[r2SCAN] cubic VSrO₃: largest local moment = 0.82 μ_B, magnetisation μ0M = 0.21 T, absolute DOS spin polarization at EF = 99 %, ferromagnetic stabilization energy relative to the lowest competing magnetic order = 4 meV per magnetic atom
[DD-r²SCANH with spin-orbit coupling] cubic GaP: difference between the lowest direct and fundamental band gaps (E_dir − Eg) in DD-r2SCANH = 0.58 eV
[anisotropic Eliashberg theory in r²SCAN] Pb [Fm-3m], mu star: 0.09: anisotropic Migdal–Eliashberg critical temperature Tc calculated with r²SCAN = 8.3 K [expt.: superconducting temperature 7.19 K (fcc, bulk metal)]
[RPA] PdKF₃ [Pm3̄m]: J1 (RPA, AFM positive) = 50.34 meV
[PBEsol with its own U and V] La2NiMnO6 [Fm-3m]: coupling between nearest neighbours by PBEsol with its own U and V (positive if antiferromagnetic) = -22.64 meV
[r²SCAN+rVV10] POCl₂F [Cmc2₁]: computed Eg = 5.6 eV
[r2SCAN] cubic CsGeBr₃: atomic volume = 34 A^3/atom
[DD-RSH-CAM with spin-orbit coupling] hexagonal ZnS: computed Eg = 4.1 eV [expt.: band gap 3.91 eV (2H, 2 K, gap at Gamma)]
[PBEsol bands without spin] KMoO3 [Pm-3m], wavelength: 1064: band-theory unscreened Drude plasma frequency = 5.08 eV, plasma edge from the band structure = 2.04 eV, real part of the dielectric function at 1064 nm from the band structure = -14.3, band-structure ε2 at 1064 nm = 2.0
[r²SCAN+U] MgEu₂H₆ [P3̄m1], low: 30, high: 60, field: 5: ΔS peak temperature = 64 K
[r²SCAN+rVV10] PSCl₂F [Pnma]: computed smallest direct band-gap energy Eg,dir = 4.09 eV
[PBEsol with each end's own U and V] LiMnPO4 [Pnma], element: Li: average open-circuit voltage (OCV) for full lithium removal at the PBEsol+U+V level = 4.16 V
[r²SCAN+rVV10] POF₃ [P3̄m1]: solid's zero-point energy above the free molecule's = 3.2 kJ/mol, entropy of sublimation at 150 K and 1 bar = 177 J/(K mol)
[G0W0@r²SCAN] Ga4As3P [P-43m], start: r²SCAN: smallest direct quasiparticle gap from G0W0 on top of r2SCAN = 1.80 eV, energy of the minimum direct gap above Eg in r²SCAN-based G₀W₀ = 0.00 eV [expt.: Ga4As3P (alloy, F-43m): band gap 1.72 eV (film, photoluminescence)]
[r2SCAN] cubic perovskite CsGeCl₃: magnetic moment per atom = 0.0 μ_B/atom
[r2SCAN] rock-salt EuO: largest local moment = 6.65 μ_B, magnetisation μ0M = 2.53 T, absolute DOS spin polarization at EF = 84 %, ferromagnetic stabilization energy relative to the lowest competing magnetic order = 22 meV per magnetic atom [expt.: ordered moment 6.9 μB (rock salt, for Eu), saturation magnetisation 2.4 T (extrapolated to 0 K)]